NaNdTi2O6 in Pmn21, No. 31 by HSE06+D3 -> D_calc 5.44 g/cc, ΔE vs. competing phases 15 meV per atom
Fe2Co3Si in P-3m1, No. 164, neutral missing Co atom (v_Co), Co-rich growth conditions by DFT (r2SCAN) -> energy of formation 1.39 eV
RhCd7Zn8Sn16Sb32 in P-4, No. 81 by r2SCAN+rVV10 -> D_calc 5.77 g/cc, ΔE vs. competing phases 40 meV per atom, cohesive energy (E_coh) 2.76 eV per atom, total DOS at the Fermi energy 0.17 per eV per atom
BiInTa2O8 in P-1, No. 2 by DFT (r2SCAN) -> D_calc 8.83 g/cc, ΔE vs. competing phases 29 meV per atom, cohesive energy (E_coh) 6.11 eV per atom
CaAl2Si2 in P-3m1 by DFT (r2SCAN) -> cell volume per atom 21.1 Å³ per atom [expt.: volume 21.11 Å³/atom (diffraction)]
Ca2In in Pnma, No. 62, (210) surface plane by r2SCAN+rVV10 -> γ_surf 0.75 J/m2
MgGa2GeN4 in Pmn21, No. 31 by r2SCAN+U, scaled to measurement -> r2SCAN+U-derived photon energy of Mn(II) emission 2.24 eV
Nd3NS3 in Pnma, No. 62 by r2SCAN+rVV10 -> vertical energy gap from the conduction band edge to the next band up 0.53 eV, minimum VB1–VB2 splitting over states near the VBM 0.06 eV, lowest hole effective mass in any crystal direction 0.75 m₀, hole effective mass in the heaviest direction 1.97 m₀, energy separation between the VBM and the opposite-spin valence band edge 0.00 eV, separation ΔE between the top valence band and the next lower band at the hole band edge 0.23 eV